Crystal, Space group, System, Functional, Volume [Å³ per atom], experiment
ordered In0.5Al0.5N, R-3m, "biaxial ε_∥ = +3.6%, (0001) plane", PET-OMAD-S+D3(BJ) (machine-learned potential), 10.8, -
Y2Sc2InN5, R3m, -, DFT (r2SCAN), 12.9, -
In2AlBAs4, Amm2, -, DFT (r2SCAN), 23.0, -
B2CS, I-42d, -, PET-OMAD-S (machine-learned potential), 8.7, -
WZnAl2, I-4m2, +2% biaxial strain in the (001) plane, DFT (r2SCAN), 14.9, -
Ag5Pd, R32, -, DFT (r2SCAN), 16.8, -
spinel Mg2GeO4, -, "biaxial ε_∥ = -2%, (001) plane", DFT (PBEsol), 9.9, unstrained Mg2GeO4 (Fd-3m): volume = 10.01 Å³/atom (diffraction)
Ba2Fe2Rh2BiAs3, C2, -, DFT-LDA, 20.8, -
PdPtGe, F-43m, -, DFT (r2SCAN), 16.5, -
Ga2SnTe, I-42d, -, hybrid DFT (HSE06), 30.1, -
ordered GaP0.8Sb0.2, I-4m2, -, LC-ωPBE, 20.9, -
Ta2O5, Cmmm, at 6 GPa, vdW-DF2, 14.2, Ta2O5 (Pmmm) at ambient pressure: volume = 12.73 Å³/atom (diffraction)
CGe6Si, P3m1, -, DFT (PBEsol), 19.6, -
BaLiSi, P63/mmc, -, AM05, 27.7, -
AuGeBi, P3m1, -, hybrid DFT (HSE06), 24.4, -
LaYLuF3Br6, Cm, -, rVV10, 29.0, -